First-principles data

Ca2GeO4 (Fddd)
functional: r²SCAN
directionally averaged hole effective mass (harmonic mean): 1.617 mₑ
Hill shear modulus: 44.88 GPa
polycrystalline Young's modulus (Hill): 117.3 GPa
Poisson's ratio ν_H in the Hill approximation: 0.307
longitudinal wave speed c_L in a polycrystal: 6.607 km/s
isotropic aggregate V_S: 3.487 km/s

Rb2PdO2 (010) surface (Cmc21), film 5.6 angstroms in thickness
functional: HSE06
surface energy per unit area: 0.35 J/m2

SrRhCoSi2 (I-4m2)
functional: PET-OMat-S (machine-learned potential)
Hill shear modulus: 59.10 GPa
polycrystalline Young's modulus (Hill): 140.9 GPa
elastic modulus C11: 186.7 GPa
elastic modulus C12: 61.41 GPa
elastic modulus C13: 47.43 GPa
elastic modulus C33: 75.17 GPa

BaSrIr2 (Pmc21)
functional: LAK
N(E) within ~0.4 eV of E_F: 0.483 states/eV per atom

Ga4NPAs2 (Pmm2)
functional: r²SCAN
remark: doubtful: the average over energy may be far from the value at the Fermi level itself, and can even change the other way
N(E) within ~0.4 eV of E_F: 0.026 states/eV per atom

BaNi4O8 (R-3m), substitutional tungsten on the nickel site (site 1 of 2), 25% W doping
functional: MS1
net μ_spin per cell: 4 Bohr magnetons
largest single-site spin moment (m_max): 1.165 Bohr magnetons

delafossite ScCuO2 (11-20) surface (R-3m), film 6.4 angstroms in thickness
functional: HISS
computed E_g^dir: 4.225 eV
measured: bulk ScCuO2 (3-layer polytype, R-3m): optical gap 3.88 eV (powder, UV-vis absorption spectra)

Co2AgCu2Al5 (010) surface (Cm), film 8.0 angstroms in thickness
functional: HSE12s
computed electronic band gap: 0.00 eV

Nb6RhAu (Pm-3), substitutional platinum on the gold site, 1 of 4 replaced
functional: optB86b-vdW
N(E) within ~0.4 eV of E_F: 1.046 states/eV per atom

TiV5 (C2/m), substitutional scandium on the titanium site, 1 of 4 replaced
functional: r2SCAN+D3(BJ)-ATM
N(E) within ~0.4 eV of E_F: 1.464 states/eV per atom

Fe2Sb3 (10-11) surface (R-3c), film 5.2 angstroms in thickness
functional: PBEsol+DMFT
largest long-lived d-shell local moment in the paramagnetic state: 2.156 Bohr magnetons
largest instantaneous d-electron local moment: 2.486 Bohr magnetons

FeRhSe2 (P-4m2)
functional: r2SCAN+D3(BJ)
elastic modulus C33: 39.92 GPa
elastic modulus C44: 13.36 GPa
Poisson's ratio ν_H in the Hill approximation: 0.251

HgO (P3221), substitutional gold on the mercury site, 1 of 12 replaced
functional: rev-vdW-DF2
net μ_spin per cell: 0.991 Bohr magnetons
largest single-site spin moment (m_max): 0.362 Bohr magnetons

RbCuC2 (P42/mmc), neutral Rb interstitial, 32-atom cell, from the pure elements
functional: PBEsol
defect formation enthalpy ΔH_f: 0.20 eV

HfRhPdSn (110) surface (F-43m), film 6.9 angstroms in thickness
functional: HSE06
remark: doubtful: it includes the strain energy of another functional's geometry
surface energy per unit area: 1.40 J/m2

Ag2Al5 (I4/mmm), neutral nitrogen in an interstitial position, 35-atom host supercell, Ag-rich regime
functional: MS-B86bl
remark: doubtful: it includes the strain energy of another functional's geometry
defect formation enthalpy ΔH_f: -0.53 eV

Y2PdGa7 (P-4m2), neutral gallium on the yttrium site, 30-atom simulation cell
functional: HSE06
N(E) within ~0.4 eV of E_F: 0.248 states/eV per atom

WC-type ZrSe (11-20) surface, film 21.2 angstroms in thickness
functional: r²SCAN
remark: doubtful: the gap is so narrow that the bands may be crossed or inverted
computed E_g^dir: 0.106 eV

BaCa4Zn (P4/mmm)
functional: PBEsol
elastic modulus C33: 26.53 GPa
elastic modulus C44: 13.34 GPa
Poisson's ratio ν_H in the Hill approximation: 0.257
longitudinal wave speed c_L in a polycrystal: 3.486 km/s
isotropic aggregate V_S: 1.992 km/s
θ_D from the mean sound velocity: 197.8 K

LaY2ScIn4 (R-3m), (11-20) surface, 13.1 Å film
functional: vdW-DF3-opt1
work function Φ: 3.65 eV

SrNi2Ga9 (P6/mmm)
functional: r²SCAN
a-axis length: 7.875 Å
cell parameter along the c axis: 3.918 Å

Cs4AuBr3 (Cmmm), substitutional selenium on the bromine site (site 1 of 2), 1 of 12 replaced
functional: HSE06
a-axis length: 10.38 Å
unit cell dimension b: 14.78 Å
cell parameter along the c axis: 5.252 Å
average distance from the impurity site to the 6 nearest atoms: 3.707 Å
change in cell volume per atom: 0.355 %

YSc2ZrSb2 (I4mm), neutral Zr vacancy, 30-atom cell
functional: HSE06
N(E) within ~0.4 eV of E_F: 0.697 states/eV per atom

Ga3AlPAs3 (P3m1), neutral vacant gallium site (next to 3 As and 1 P), pure-element reservoirs, 32-atom supercell
functional: SCAN
remark: doubtful: it includes the strain energy of another functional's geometry
defect formation enthalpy ΔH_f: 3.60 eV